In the lab, SrHfO3 (Pnma) shows a band gap of 6.1 eV (film, spectroscopic ellipsometry). When tetragonal strontium hafnate is calculated with HSE06@PBE, the calculated lowest direct band-gap energy E_dir is 5.886 eV.